Calculations on InBN2 [P3m1] (on the lattice of GaBN2) with PBEsol+SOC yield a theoretical band gap of 1.52 eV.

Calculations on fluorite-type AuIn2 (+1.5% strain applied along the [111] axis) with HISS yield a theoretical band gap of 0.00 eV. As measured, unstrained AuIn2 (Fm-3m) has a band gap of 0 eV (a metal, no gap).

With r²SCAN, we obtain for α-bismuth oxide (-1% strain applied along the [100] axis) a theoretical direct gap E_g,dir of 2.910 eV. Experiment gives unstrained Bi2O3 (β, tetragonal, P-421c) a band gap of 2.58 eV.

Calculations on monoclinic InPS [C2/m, monoclinic] with evGW0@r2SCAN yield a theoretical band gap of 1.97 eV.

Calculations on hexagonal intermetallic FeAl5 [P-62m, hexagonal] (spins antiparallel between neighbouring (10-10) planes) with LDA (remark: doubtful: it includes the strain energy of another functional's geometry) yield a relative energy vs. the run started from ferromagnetic order of -0.57 meV per Fe atom.

Calculations on rhombohedral intermetallic Ti2MoCo6Ni3 [R3m, rhombohedral] with SevenNet-l3i5 (machine-learned potential) (remark: without LO-TO splitting) yield a highest-frequency Γ mode without LO–TO splitting of 281 cm^-1.

With LDA, we obtain for tetragonal oxygen [P42/mnm, tetragonal] (under 6 GPa) an average volume per atom of 10.7 Å3/atom.

With PBEsol+DMFT, we obtain for rhombohedral perovskite LaNiO3 ((0001)-plane biaxial strain: +3%, cell clamped out of plane) a largest local d moment surviving at long times in the paramagnet of 0.621 Bohr magnetons, a max. d-shell μ_inst of 1.379 Bohr magnetons and a mass enhancement m*/m of 2.884.